Calculated properties

When Al substituting for Co (Al<sub>Co</sub>) (next to 3 Co, 4 Ge, 3 Ru and 1 Si) in Ru<sub>2</sub>Co<sub>5</sub>Ge<sub>2</sub>Si<sub>2</sub> (#156) (6.67% Al doping) is calculated with PBEsol, the lattice constant a is 3.954 Å, the lattice constant c is 10.12 Å, the mean distance from the doped site to its 11 nearest neighbours is 2.543 Å and the change in volume per atom is 1.043 %.
When S substituting for Se in CuSe2 (Pnnm) (6.25% S) is calculated with PBE, the lattice constant a is 5.029 Å, the lattice constant b is 6.228 Å, the lattice constant c is 3.802 Å, the mean distance from the doped site to its 4 nearest neighbours is 2.416 Å and the change in volume per atom is -0.900 %.
When P substituting for Se (P<sub>Se</sub>) in pyrite-type CdSe<sub>2</sub> (1 in every 16 substituted) is calculated with PBEsol, the lattice constant a is 6.587 Å, the mean distance from the doped site to its nearest neighbour is 2.270 Å and the change in volume per atom is -1.139 %.
In the lab, Hf2Au (I4/mmm) shows a = 3.231, c = 11.606 Å (C11b). When the Hf-Au compound Hf<sub>2</sub>Au (#139) is calculated with PBEsol, the lattice constant a is 3.208 Å, the lattice constant c is 11.54 Å, the density is 15.49 g/cm³, the mean distance to the nearest neighbour is 2.938 Å and the shortest distance between two atoms is 2.938 Å.
We ran r²SCAN on Ge substituting for Al (Ge<sub>Al</sub>) (site 2 of 2) in lanthanum aluminum oxide LaAlO<sub>3</sub> (#63) (1 in every 6 substituted) and found that its lattice constant a is 12.32 Å, its lattice constant b is 7.038 Å, its lattice constant c is 10.28 Å, its mean distance from the doped site to its 4 nearest neighbours is 1.883 Å and its change in volume per atom is 0.561 %.
When LaZrBr2 (R3m) is calculated with PBE+D3(BJ), the lattice constant a is 3.688 Å, the lattice constant c is 29.36 Å, the density is 5.616 g/cm³, the mean distance to the nearest neighbour is 2.912 Å and the mean spacing of the layers is 9.785 Å.
Experiment gives HInO2 (Pmn21) a = 3.27, b = 4.56, c = 5.26 Å (diffraction, on the paper's own axes). We ran PBE on HInO<sub>2</sub> (#31) and found that its lattice constant a is 3.337 Å, its lattice constant b is 4.643 Å and its lattice constant c is 5.373 Å.
We ran PBE on Se substituting for S (Se<sub>S</sub>) in cubic ZrOS (1 in every 8 substituted) and found that its lattice constant a is 5.761 Å, its mean distance from the doped site to its 11 nearest neighbours is 2.982 Å and its change in volume per atom is 0.862 %.
We ran rev-vdW-DF2 on I substituting for Se (I<sub>Se</sub>) (next to 3 Sn) in ordered Sn<sub>0.5</sub>Ge<sub>0.5</sub>Se (#31) (1 in every 16 substituted) and found that its lattice constant a is 4.023 Å, its lattice constant b is 11.55 Å, its lattice constant c is 4.410 Å, its mean distance from the doped site to its 3 nearest neighbours is 3.171 Å and its change in volume per atom is 0.775 %.
Experiment gives unstrained HfS2 (hexagonal, P-3m1) a = 3.64 Å. When 1T-HfS<sub>2</sub> (#164) (with -1% equibiaxial strain applied parallel to (0001)) is calculated with PBE+D3(BJ), the lattice constant a is 3.569 Å and the lattice constant c is 5.778 Å.
We ran PBEsol on a slab model of the (001) surface of strontium tin phosphide SrSnP (thickness: approx. 9 Å, indexing: ordered cell) and found that its lattice constant a is 4.319 Å, its mean distance to the nearest neighbour is 2.620 Å and its height between the outermost atoms is 7.794 Å.
When ordered Ta<sub>0.5</sub>Nb<sub>0.5</sub>P (#7) is calculated with r²SCAN, the lattice constant a is 4.712 Å, the lattice constant b is 4.712 Å and the lattice constant c is 6.176 Å.
We ran PBE+D3(BJ) on V substituting for Zr in Hf2ZrS3Se3 (P3m1) (1 in 4) and found that its lattice constant a is 3.644 Å, its lattice constant c is 17.68 Å, its mean distance from the doped site to its 6 nearest neighbours is 2.495 Å and its change in volume per atom is -1.872 %.
When the vanadium platinum silicide VPtSi (#216) is calculated with r²SCAN, the lattice constant a is 5.794 Å.
We ran PBEsol on the barium lead titanium oxide BaPbTi<sub>2</sub>O<sub>6</sub> (#107) and found that its lattice constant a is 5.556 Å and its lattice constant c is 8.220 Å.
When GaAl<sub>2</sub>P<sub>2</sub>As (#44) is calculated with r²SCAN, the lattice constant a is 3.918 Å, the lattice constant b is 3.918 Å, the lattice constant c is 16.60 Å, the density is 3.397 g/cm³, the mean distance to the nearest neighbour is 2.389 Å and the mean distance from Ga to its 4 nearest neighbours is 2.407 Å.